Simulation summary

## spodumene (LiAlSi<sub>2</sub>O<sub>6</sub>)
B3LYP results
calculated minimum direct band gap: 7.90 eV

## chalcopyrite magnesium silicon diphosphide
HSEsol results
calculated band gap E<sub>g</sub>: 1.9 eV
observed: band gap = 2.34 eV (chalcopyrite, UV-vis-NIR transmittance)

## szomolnokite (FeSO<sub>4</sub>·H<sub>2</sub>O) [C2/c, #15]
HSE06 results
polycrystalline shear modulus G: 25.2 GPa
isotropic modulus of elasticity E: 64.4 GPa
isotropic Poisson ratio ν: 0.276
elastic constant C<sub>11</sub>: 117 GPa
elastic constant C<sub>12</sub>: 55.6 GPa
elastic constant C<sub>13</sub>: 29.4 GPa

## NaBrO3 [P213]
vdW-DF3-opt2 results
formation enthalpy: -0.7 eV per atom
observed: formation enthalpy = -334.1 kJ/mol (298.15 K, National Bureau of Standards evaluation of thermochemical measurements)

## 1T-zirconium(IV) sulfide
vdW-DF3-opt2 results
formation enthalpy: -1.6 eV per atom
observed: formation enthalpy = -577.4 kJ/mol (hexagonal, 298 K)

## α-silver gallate
r²SCAN results
calculated band gap E<sub>g</sub>: 1.1 eV
observed: band gap = 2.4 eV (α)

## alpha-indium monochloride [P2<sub>1</sub>3, #198]
optB88-vdW results
volume: 30 A^3/atom
observed: volume = 29.56 Å³/atom (diffraction)

## Ce15B8N25 [R-3c]
HSEsol results
calculated band gap E<sub>g</sub>: 0.4 eV

## C14 LaOs<sub>2</sub>
B3LYP results
formation enthalpy: -0.1 eV per atom

## rock salt samarium(II) telluride, valence configuration includes 4f
LDA results
formation enthalpy: -1.7 eV per atom

## wurtzite AlN [P63mc]
r2SCAN+D3 results
remark: without LO-TO splitting
top zone-centre optical mode: 747 1/cm
observed: AlN (F-43m): highest zone-centre phonon = 646 cm⁻¹ (film, infrared spectroscopic ellipsometry)

## cubic Ca<sub>4</sub>Al<sub>6</sub>WO<sub>16</sub> [I-43m, #217]
optB88-vdW results
formation enthalpy: -3.2 eV per atom

## millerite (nickel monosulfide) [R3m, #160]
r2SCAN0 results
site-resolved spin magnetic moment of Ni: 1.35 μB
observed: NiS (B8 (NiAs type), P63/mmc): ordered moment = 1.5 μB (for Ni, at 0 K)

## orthorhombic barium sulphate (BaSO<sub>4</sub>) [Pnma, #62]
SCAN results
volume: 14 A^3/atom
observed: volume = 14.44 Å³/atom (293 K, diffraction)

## Heusler Ni<sub>2</sub>HfAl
PBE results
formation enthalpy: -0.6 eV per atom
observed: formation enthalpy = -232.8 kJ/mol (high-temperature direct synthesis calorimetry)

## monoclinic Tl<sub>2</sub>SnS<sub>3</sub> [C2/m, #12]
PBE+D3 results
remark: D3 may have made this false
calculated band gap E<sub>g</sub>: 0.9 eV
observed: band gap = 1.44 eV (indirect)

## isoferroplatinum (FePt<sub>3</sub>)
r2SCAN+D3 results
formation enthalpy: -0.3 eV per atom
observed: formation enthalpy = -82.6 kJ/mol (give or take 0.024)

## CsCl-type ScAg
PBE0 results
cell length a: 3.431 Å
observed: a = 3.412 Å (CsCl type, 298 K)

## LuNi2B2C [I4/mmm]
LAK results
magnetization M: 0.0 Bohr magnetons per atom

## thiospinel CuRh<sub>2</sub>S<sub>4</sub>
BLYP results
formation enthalpy: -0.4 eV per atom

## CdI2-type cobalt dibromide
LDA results
cell length a: 3.535 Å
cell length c: 5.611 Å
observed: a = 3.728 Å (CdI2 type)

## LiBa4Ga5Se12 [P-421c]
PBE0 results
formation enthalpy: -1.4 eV per atom

## joegoldsteinite (manganese thiochromite)
B3LYP results
θ<sub>Debye</sub>: 408 K

## tetragonal EuIr<sub>2</sub>Si<sub>2</sub> [I4/mmm, #139]
vdW-DF-cx results
site-resolved spin magnetic moment of Eu: 6.58 μB